First-principles data

When KCu3S2 [C2/m] (on the r2SCAN structure) is calculated with HSE06 with spin-orbit coupling, the theoretical band gap is 1.53 eV. When KCu3S2 (C2/m) is measured, the band gap is 1.46 eV (powder, UV-vis absorption).
When AlSb is calculated with PBE0, the volume is 29.3 Å³ per atom. When AlSb (F-43m) is measured, the volume is 28.86 Å³/atom (diffraction).
When CsCuS6 [P-1] (on the r2SCAN+rVV10 structure) is calculated with PBE0, the theoretical least direct gap is 2.75 eV. In the lab, it shows a band gap of 2.2 eV.
When cubic perovskite TlMnCl3 [Pm-3m] is calculated with vdW-DF2, the isotropic shear modulus is 15.5 GPa, the isotropic Young's modulus is 40.3 GPa, the isotropic Poisson's ratio is 0.303, the elastic constant C11 is 53.8 GPa, the elastic constant C12 is 24.4 GPa and the elastic constant C13 is 24.4 GPa.
We ran PET-OMat (a learned potential that was trained on PBE), at its own relaxed structure and not DFT's on AlI3 [No. 14] and found that its volume is 54.8 Å³ per atom. Measurements on AlI3 (P21/c) find a volume of 41.17 Å³/atom (diffraction).
We ran HSE06+D3 on BaFe2Se3 [No. 62] (remark: in its own antiferromagnetic order) and found that its net moment is 0.00 μB per atom.
We ran HSE06 with spin-orbit coupling on hexagonal La2O2S [No. 164] (geometry optimized with r2SCAN) and found that its theoretical least direct gap is 4.38 eV.
When α-Mg3Bi2 [P-3m1] is calculated with HSEsol, the theoretical least direct gap is 0.37 eV.
We ran BEEF-vdW on spinel CdSc2S4 and found that its lattice constant a is 10.860 Å. In experiments on CdSc2S4 (Fd-3m), a = 10.726 Å (experimental value from ICSD).
We ran BLYP on Sr(OH)2 [No. 62] and found that its lattice constant a is 10.396 Å, its lattice constant b is 4.006 Å and its lattice constant c is 6.199 Å.
When spinel ZnGa2O4 is calculated with MS2, the elastic constant C33 is 256 GPa, the elastic constant C44 is 111 GPa and the elastic constant C66 is 111 GPa.
When cubic KTaO3 is calculated with PET-OMAD, harmonic, on a structure that the potential relaxed and DFT didn't (remark: without LO-TO splitting), the top optical phonon is 526 cm⁻¹. Measurements on it find a highest zone-centre phonon of 546 cm⁻¹ (single crystal, 300 K, hyper-Raman scattering).
We ran BEEF-vdW on β-KBiSe2 and found that its theoretical least direct gap is 1.51 eV. Measurements on KBiSe2 (alloy, Fm-3m) find a band gap of 0.84 eV (diffuse reflectance).
We ran r2SCAN on C15 HfV2 [No. 227] and found that its longitudinal speed of sound is 4.23 km/s, its transverse speed of sound is 1.95 km/s and its Debye temperature is 254 K. As measured, it has a Debye temperature of 187 K (Laves phase, calorimetric).
When HgF [I4/mmm] is calculated with HSE06+D3, the lattice constant a is 3.680 Å and the lattice constant c is 10.908 Å. When it is measured, a = 3.66, c = 10.9 Å (calomel type (D3_1)).
We ran HSE06+D3 on NaCl-type CsF and found that its isotropic shear modulus is 11.1 GPa, its isotropic Young's modulus is 29.2 GPa, its isotropic Poisson's ratio is 0.320, its elastic constant C11 is 54.2 GPa, its elastic constant C12 is 13.4 GPa and its elastic constant C13 is 13.4 GPa. Experimentally, CsF (Fm-3m) has a shear modulus of 9.61 GPa (NaCl structure, polycrystal, 298 K, Voigt-Reuss-Hill average of single-crystal constants, from single-crystal elastic constants), a Young's modulus of 25.41 GPa (NaCl structure, polycrystal, 298 K, Voigt-Reuss-Hill average of single-crystal constants, from single-crystal elastic constants), a Poisson's ratio of 0.323 (NaCl structure, polycrystal, 298 K, Voigt-Reuss-Hill average of single-crystal constants, from single-crystal elastic constants), a C11 of 44.06 GPa (NaCl structure) and a C12 of 12.45 GPa (300 K).